First-principles data

[B3LYP] CrPS4 (C2/m): calculated max. energy gap near EF = 2.492 eV, calculated ε(lowest unoccupied) − ε(highest occupied) = 2.492 eV, largest atomic spin magnetic moment = 3.002 Bohr magnetons; vs experiment: optical gap 1.4 eV (optical absorption edge), ordered moment 2.8 μB (for Cr, give or take 0.1, at 3 K, by neutron diffraction, on a powder)
[MACE-MPA-0+D3(BJ) (machine-learned potential)] Sn2SiGeO8 (Imm2, No. 44): ΔH_mix relative to SnGeO4 (I41md) and SnSiO4 (I41md) = 1.691 meV per atom
[DFT-PBEsol] NbGa3 (I4/mmm): volume = 16 Å3/atom; vs experiment: volume 15.69 Å³/atom (diffraction)
[DFT-r2SCAN] InGa3AlP5 (R3m): unit-cell edge length a = 3.919 Å, c lattice constant = 48.19 Å
[r2SCAN+rVV10] Co2Ta (Fd-3m, No. 227), Pt_Co center, 1-in-16 replacement (remark: doubtful): total magnetic moment per cell = 22.95 Bohr magnetons
[DFT-PBEsol] Bi4Pt3La3 (I-43d, No. 220), Pt_Bi^0 center, 40-atom supercell: average DOS within approximately ±0.4 eV of the Fermi level = 0.746 states/eV per atom
[DFT-PBE] YLuAsBi (R3m, No. 160): unit-cell edge length a = 4.222 Å, c lattice constant = 21.14 Å
[DFT-PBEsol] PtBaSb (P-6m2, No. 187), (11-20) facet, 11.3 Å thick: surface energy σ = 0.8 J m-2
[DFT-PBE] cubic ScN, (001) facet, 6.8 Å thick: valence band maximum below the vacuum level = 3.5 eV
[DFT-PBEsol] scheelite-type MoCaO4 (I4_1/a, No. 88), (001) facet, 8.5 Å thick: electron affinity χ = 4.1 eV
[DFT (LDA)] Cs2ClI (R-3m, No. 166), (10-10) facet, 10.1 Å thick: valence band maximum below the vacuum level = 5.0 eV
[DFT-PBE] Cs2Pb2IBr5 (I4/mmm) (remark: doubtful: the cell and its end members may not have kept one structure): ΔH_mix relative to CsPbBr3 (Pm-3m) and CsPbI3 (Pm-3m) = 3.230 meV per atom
[HSEsol] Al3NPAs (P3m1, No. 156), (11-20) facet, 5.5 Å thick: calculated lowest direct bandgap = 1.429 eV
[DFT-r2SCAN] Sn3CGe2 (P3m1): average DOS within approximately ±0.4 eV of the Fermi level = 0.138 states/eV per atom
[DFT-PBEsol] B1 PbS, (001) facet, 14.7 Å thick: mean nearest-neighbour distance = 2.823 Å, film thickness measured between the outermost atomic centers = 11.60 Å, shortest interatomic distance = 2.784 Å
[DFT-PBEsol] zinc-blende AlAs, (110) facet, 6.0 Å thick: mean nearest-neighbour distance = 2.449 Å, film thickness measured between the outermost atomic centers = 4.474 Å, shortest interatomic distance = 2.434 Å